DFT results

1. 1T-S2V: r²SCAN+D3(BJ) unit cell dimension a 3.248 Å, unit cell dimension c 5.702 Å, mass per unit volume 3.667 g cm⁻³, mean NN distance 2.352 Å, mean interatomic distance between vanadium and its 6 nearest neighbouring atoms 2.352 Å; vs lab value: a = 3.231, c = 5.709 Å (powder, 5 K, synchrotron X-ray diffraction)
2. CaGeTa in P4/nmm, no. 129: r2SCAN unit cell dimension a 4.057 Å, unit cell dimension c 7.999 Å
3. chalcopyrite CuGaSe2, point defect C_Se, 1 of 20 replaced: r2SCAN unit cell dimension a 5.562 Å, unit cell dimension c 10.96 Å, average bond length at the dopant site (4 nearest neighbors) 1.936 Å, volumetric strain based on volume per atom -2.830 %
4. Na2Te2O7 in Imma, Ag substituting for Na (site 1 of 2), 1 in 8: r2SCAN unit cell dimension a 7.266 Å, b-axis lattice constant 10.16 Å, unit cell dimension c 7.462 Å, average bond length at the dopant site (8 nearest neighbors) 2.564 Å, volumetric strain based on volume per atom 0.581 %
5. MgMnSn in P4/nmm, no. 129, point defect Zn_Mg, 1 of 8 replaced: r2SCAN unit cell dimension a 4.307 Å, unit cell dimension c 6.771 Å, average bond length at the dopant site (9 nearest neighbors) 2.931 Å, volumetric strain based on volume per atom -1.272 %
6. AuBa2N2 in P-1, no. 2: r2SCAN unit cell dimension a 4.346 Å, b-axis lattice constant 7.356 Å, unit cell dimension c 8.211 Å
7. FeIrSi2Y in I-4m2, no. 119, point defect Co_Fe, 1 of 5 replaced: r2SCAN unit cell dimension a 4.007 Å, unit cell dimension c 9.729 Å, average bond length at the dopant site (4 nearest neighbors) 2.353 Å, volumetric strain based on volume per atom -0.192 %
8. GeO4Si in I-4, no. 82, point defect Sn_Ge, 1 of 5 replaced: r2SCAN unit cell dimension a 5.019 Å, unit cell dimension c 7.496 Å, average bond length at the dopant site (4 nearest neighbors) 1.930 Å, volumetric strain based on volume per atom 3.112 %
9. K2NiF4-type Ba2O4Sn, point defect C_O (next to 1 Sn), 12.5% C doping: HSE06 unit cell dimension a 4.204 Å, unit cell dimension c 13.48 Å, mean distance between the dopant and the closest atom 2.189 Å, volumetric strain based on volume per atom 4.179 %
10. MoN in P3m1, no. 156, point defect W_Mo, 1 of 18 replaced: r2SCAN unit cell dimension a 2.863 Å, unit cell dimension c 2.841 Å, average bond length at the dopant site (6 nearest neighbors) 2.149 Å, volumetric strain based on volume per atom 0.084 %
11. Ba2O18Ru7 in P-1, no. 2, point defect P_O (site 8 of 9), 1 of 18 replaced: r2SCAN (remark: doubtful) unit cell dimension a 6.902 Å, b-axis lattice constant 7.167 Å, unit cell dimension c 7.480 Å, average bond length at the dopant site (2 nearest neighbors) 1.606 Å, volumetric strain based on volume per atom -0.454 %
12. marrite (AgAsPbS3), point defect I_S (3-fold site), 1 of 12 replaced: r2SCAN unit cell dimension a 6.101 Å, b-axis lattice constant 12.54 Å, unit cell dimension c 7.700 Å, average bond length at the dopant site (3 nearest neighbors) 3.063 Å, volumetric strain based on volume per atom 3.656 %